Within PBE+U, spessartine (Mn3Al2Si3O12) is found to have a spin magnetic moment μ_S on the manganese atom of 4.36 Bohr magnetons.
manganese tungstate (MnWO4) (P2/c, No. 13) was studied in revTPSS, where its spin magnetic moment μ_S on the manganese atom equals 3.95 Bohr magnetons. When it is measured, the ordered moment is 4.5 μB (wolframite, monoclinic P2/c, for Mn, 9 K, neutron diffraction).
Within r²SCAN, Sm2Mn3Sb4S12 (C2/m) (remark: 4f moments left out) is found to have a spin magnetic moment μ_S on the manganese atom of 4.25 Bohr magnetons.
Heusler Cu2MnIn was studied in vdW-DF2, where its spin magnetic moment μ_S on the manganese atom equals 3.71 Bohr magnetons.
crednerite CuMnO2 was studied in PBE0, where its spin magnetic moment μ_S on the manganese atom equals 3.32 Bohr magnetons. As measured, it has an ordered moment of 3.03 μB (for Mn, roughly, at 4 K, by neutron diffraction, on a powder).
Heusler Ru2MnSi was studied in GGA-PBE, where its spin magnetic moment μ_S on the manganese atom equals 2.94 Bohr magnetons.
tetragonal dimanganese boride (I4/mcm, No. 140) was studied in optB88-vdW, where its spin magnetic moment μ_S on the manganese atom equals 1.13 Bohr magnetons and its spin magnetic moment μ_S on the boron atom equals 0.00 Bohr magnetons.
Be3Mn4Si3O12S (P-43n, No. 218) was studied in rev-vdW-DF2, where its spin magnetic moment μ_S on the manganese atom equals 3.91 Bohr magnetons.
Ni2In-type MnPtGa was studied in rev-vdW-DF2, where its spin magnetic moment μ_S on the manganese atom equals 3.52 Bohr magnetons.
Mn2O3 (Pbca) was studied in HSEsol, where its spin magnetic moment μ_S on the manganese atom equals 3.33 Bohr magnetons. Experimentally, Mn2O3 (Pbca) has an ordered moment of 4.2 μB (for Mn, 2 K, neutron powder diffraction).
SrMn2As2 (P-3m1, No. 164) was studied in r2SCAN+rVV10, where its spin magnetic moment μ_S on the manganese atom equals 4.05 Bohr magnetons. As measured, SrMn2As2 (P-3m1) has an ordered moment of 3.6 μB (trigonal CaAl2Si2-type, for Mn, neutron diffraction).
Within revPBE+D3, manganese bismuth telluride (Bi2MnTe4) (R-3m, No. 166) (remark: D3 may have made this false) is found to have a spin magnetic moment μ_S on the manganese atom of 4.16 Bohr magnetons. As measured, Bi2MnTe4 (R-3m) has an ordered moment of 4.04 μB (for Mn, 10 K, neutron powder diffraction).
Within r2SCAN+D4, Pb2MnO4 (P-421c) is found to have a spin magnetic moment μ_S on the manganese atom of 2.46 Bohr magnetons.
cubic perovskite potassium manganese fluoride (Pm-3m, No. 221) was studied in B3LYP, where its spin magnetic moment μ_S on the manganese atom equals 4.24 Bohr magnetons. In the lab, KMnF3 (Pm-3m) shows an ordered moment of 5.1 μB (perovskite, for Mn, neutron diffraction).
Within rev-vdW-DF2, L21 Ru2MnGa is found to have a spin magnetic moment μ_S on the manganese atom of 2.54 Bohr magnetons.
barium manganese fluoride (BaMnF4) (Cmc2_1, No. 36) was studied in revPBE, where its spin magnetic moment μ_S on the manganese atom equals 4.16 Bohr magnetons. As measured, it has an ordered moment of 4.8 μB (for Mn, neutron diffraction).